Simulation summary

2H-tungsten(IV) selenide, [11-20]–[0001] shear strain: +3%
functional: evGW@r2SCAN
calculated electronic band gap: 1.52 eV
experimental value: unstrained WSe2 (2H, P63/mmc): band gap = 1.2 eV (bulk, indirect)

ScFeO3 (space group Amm2)
functional: mBEEF
remark: not the ground state
volume per atom: 13.1 Å³ per atom

tetragonal Au2CuAl (space group P4/mmm)
functional: r²SCAN
enthalpy of formation: -0.25 eV atom⁻¹

orthorhombic nickel monosilicide (space group Pmmn)
functional: optB88-vdW
volume per atom: 11.8 Å³ per atom
experimental value: NiSi (Pnma): volume = 12.15 Å³/atom (diffraction)

Hf4InGaN2 (space group P-6m2)
functional: r2SCAN+D3(BJ)
enthalpy of formation: -1.22 eV atom⁻¹

trigonal Sr3NbSn2O9 (space group P-3m1), in the unit cell of Ba3NbSn2O9
functional: r2SCAN-L
D(E) averaged from about 0.4 eV below to about 0.4 eV above EF: 0.312 states/eV per atom

K4Pt2SeS3 (space group C2)
functional: GGA-PBEsol
one-third of the trace of the high-frequency dielectric tensor: 5.729
mean long-wavelength refractive index: 2.393

trigonal B3PAsSb (space group P3m1), uniaxially strained by -0.8% along [0001]
functional: sX-LDA
calculated electronic band gap: 0.79 eV

rhombohedral BaSnTe2 (space group R-3m)
functional: HLE17
remark: doubtful
hole effective mass mh* harmonically averaged over directions: 0.434 m₀

fcc copper, uniaxially strained by +1% along [110]
functional: HISS
D(E) averaged from about 0.2 eV below to about 0.2 eV above EF: 0.209 states/eV per atom
average electron speed at the Fermi level: 15.54 10⁵ m/s

orthorhombic ordered Mg0.5Zn0.5S0.75Te0.25 (space group Amm2)
functional: MACE-MPA-0 (machine-learned potential)
enthalpy of formation: -0.94 eV atom⁻¹

tetragonal LaRuSn3 (space group I4mm)
functional: vdW-DF-cx
enthalpy of formation: -0.45 eV atom⁻¹

Ba3Mg3Pd3ZnCd2 (space group Cm)
functional: MACE-MPA-0 (machine-learned potential)
volume per atom: 28.5 Å³ per atom

rhombohedral Cs2RbInF6 (space group R-3)
functional: SevenNet-0 (machine-learned potential)
enthalpy of formation: -2.73 eV atom⁻¹

trigonal Cu3O (space group P-31m), 6 GPa
functional: SevenNet-l3i5 (machine-learned potential)
remark: doubtful: it relaxed to a cell whose proportions differ from the given one's by over 8%; without LO-TO splitting
highest optical phonon frequency at Γ: 400 cm^-1

cubic Ba2ZrTaO6 (space group Fm-3m)
functional: HSE
remark: doubtful: it includes the strain energy of another functional's geometry
enthalpy of formation: -3.22 eV atom⁻¹